We ran r2SCAN meta-GGA on Pt and found that its electron-phonon coupling constant λ is 0.704 and its electrons' mean free path at 300 K is 5.011 nm. In the lab, it shows an electron–phonon coupling constant of 0.6 (empirical, from tunnelling, Tc and specific heat). We ran DFT (PBEsol) on RuO2 (P42/mnm) (-0.5% uniaxial strain along [110]) and found that its electron-phonon coupling constant λ is 0.865 and its electrons' mean free path at 300 K is 4.396 nm. We ran DFT (PBEsol) on Ir2B (Fm-3m) (remark: doubtful) and found that its electron-phonon coupling constant λ is 1.506 and its electrons' mean free path at 300 K is 2.449 nm. When L12 Ni3Ge (Pm-3m) is calculated with r2SCAN meta-GGA (remark: doubtful), the electron-phonon coupling constant λ is 0.120 and the electrons' mean free path at 300 K is 10.22 nm. When rock-salt NbC (Fm-3m) is calculated with DFT (PBEsol) (remark: doubtful), the electron-phonon coupling constant λ is 0.803. Experimentally, it has an electron–phonon coupling constant of 0.61. We ran DFT (PBEsol) on fluorite-type PtAl2 (Fm-3m) (pressure: 4.5 GPa) (remark: doubtful) and found that its electron-phonon coupling constant λ is 0.399. When rock-salt ScS (Fm-3m) is calculated with DFT (PBEsol) (remark: doubtful), the electron-phonon coupling constant λ is 0.783. Experiment gives ScS (Fm-3m) an electron–phonon coupling constant of 0.61 (rocksalt, ceramic, by McMillan's formula, specific heat with McMillan formula). We ran r2SCAN meta-GGA on B2 PdCu (Pm-3m) and found that its electron-phonon coupling constant λ is 0.099 and its electrons' mean free path at 300 K is 34.91 nm. We ran DFT (PBEsol) on B2 YRh (Pm-3m) (remark: doubtful) and found that its electron-phonon coupling constant λ is 0.116. We ran r2SCAN meta-GGA on NbRh3 (Pm-3m) and found that its electron-phonon coupling constant λ is 0.257 and its electrons' mean free path at 300 K is 13.18 nm. When BaLi5 (P6/mmm) is calculated with r2SCAN meta-GGA (remark: doubtful), the electron-phonon coupling constant λ is 0.397. We ran DFT (PBEsol) on γ-TiAl (P4/mmm) (-1% uniaxial strain along [110]) and found that its electron-phonon coupling constant λ is 0.458 and its electrons' mean free path at 300 K is 4.954 nm. We ran r2SCAN meta-GGA on fluorite-type NiSi2 (pressure: 20 GPa) and found that its electron-phonon coupling constant λ is 0.233 and its electrons' mean free path at 300 K is 17.35 nm. We ran r2SCAN meta-GGA on Ir (pressure: 10 GPa) and found that its electron-phonon coupling constant λ is 0.397 and its electrons' mean free path at 300 K is 9.595 nm. In the lab, Ir (Fm-3m) at ambient pressure shows an electron–phonon coupling constant of 0.34 (by McMillan's formula, inverted McMillan formula from Tc and the Debye temperature). We ran DFT (PBEsol) on B2 RhAl (Pm-3m) (pressure: 3 GPa) and found that its electron-phonon coupling constant λ is 0.113 and its electrons' mean free path at 300 K is 58.60 nm. When Mo3Cu (Pm-3m) is calculated with r2SCAN meta-GGA, the electron-phonon coupling constant λ is 0.459 and the electrons' mean free path at 300 K is 7.699 nm. When rock-salt LaS (Fm-3m) is calculated with DFT (PBEsol), the electron-phonon coupling constant λ is 0.349 and the electrons' mean free path at 300 K is 8.058 nm. When bcc V is calculated with DFT (PBEsol) (remark: doubtful), the electron-phonon coupling constant λ is 1.678. In experiments on V (Im-3m), the electron–phonon coupling constant is 0.82 (inversion of superconducting tunnelling spectra). We ran r2SCAN meta-GGA on TiW7 (Im-3m) (remark: doubtful) and found that its electron-phonon coupling constant λ is 0.170. We ran DFT (PBEsol) on B2 ScCu (Pm-3m) (on the lattice of ScPt) and found that its electron-phonon coupling constant λ is 0.476 and its electrons' mean free path at 300 K is 4.025 nm. When LuH2 (Fm-3m) (cell parameters taken from LaH2) is calculated with DFT (PBEsol), the electron-phonon coupling constant λ is 0.707 and the electrons' mean free path at 300 K is 3.368 nm. When W is calculated with r2SCAN meta-GGA, the electron-phonon coupling constant λ is 0.258 and the electrons' mean free path at 300 K is 19.17 nm. Experimentally, W (Im-3m) has an electron–phonon coupling constant of 0.28 (empirical, from tunnelling, Tc and specific heat). When Ag is calculated with r2SCAN meta-GGA, the electron-phonon coupling constant λ is 0.140 and the electrons' mean free path at 300 K is 49.32 nm. When it is measured, the electron–phonon coupling constant is 0.13 (recommended thermodynamic lambda). We ran DFT (PBEsol) on WC-type NbN (+1% [11-20] uniaxial strain) (remark: doubtful) and found that its electron-phonon coupling constant λ is 0.102 and its electrons' mean free path at 300 K is 20.70 nm. Measurements on unstrained NbN (phase not stated) find an electron–phonon coupling constant of 0.95 (femtosecond pump-probe reflectivity). When fcc Ca (pressure: 0.5 GPa) is calculated with r2SCAN meta-GGA, the electron-phonon coupling constant λ is 0.128 and the electrons' mean free path at 300 K is 22.94 nm. We ran r2SCAN meta-GGA on B2 RuTi (Pm-3m) and found that its electron-phonon coupling constant λ is 0.129 and its electrons' mean free path at 300 K is 37.09 nm. When Ba (Im-3m) is calculated with DFT (PBEsol), the electron-phonon coupling constant λ is 0.272 and the electrons' mean free path at 300 K is 9.343 nm. When AlB2-type ZrB2 (P6/mmm) (-0.5% isotropic strain within the (10-10) plane) is calculated with r2SCAN meta-GGA, the electron-phonon coupling constant λ is 0.125 and the electrons' mean free path at 300 K is 48.65 nm. When rutile RhO2 (-1.5% isotropic strain within the (110) plane) is calculated with DFT (PBEsol), the electron-phonon coupling constant λ is 0.177 and the electrons' mean free path at 300 K is 12.06 nm. We ran r2SCAN meta-GGA on Nb and found that its electron-phonon coupling constant λ is 1.585 and its electrons' mean free path at 300 K is 2.377 nm. In the lab, Nb (Im-3m) shows an electron–phonon coupling constant of 1.01 (tunnelling). We ran r2SCAN meta-GGA on C15 ZrMo2 (Fd-3m) and found that its electron-phonon coupling constant λ is 0.293 and its electrons' mean free path at 300 K is 9.818 nm. We ran r2SCAN meta-GGA on Hf (Fm-3m) and found that its electron-phonon coupling constant λ is 0.984 and its electrons' mean free path at 300 K is 2.594 nm. Experimentally, Hf (P63/mmc) has an electron–phonon coupling constant of 0.34 (by McMillan's formula).